{"formula": "Te4Sb3AsI4", "sg": "Cm", "xc": "rVV10", "volume [Å³/atom]": 37}
{"formula": "Ti3Sb", "sg": "Pm-3m", "xc": "PET-OMat-S (machine-learned potential)", "volume [Å³/atom]": 18, "lab value": "Ti3Sb (Pm-3n): volume 17.76 Å³/atom (diffraction)"}
{"formula": "Ti2PtAl3", "sg": "R-3m", "xc": "EAM (force field)", "remark": "doubtful: it relaxed to a cell whose proportions differ from the given one's by over 8%", "volume [Å³/atom]": 17}
{"formula": "η-AuSn4", "sg": "Ccce", "xc": "BEEF-vdW", "volume [Å³/atom]": 27, "lab value": "AuSn4 (Aea2): volume 24.84 Å³/atom (diffraction)"}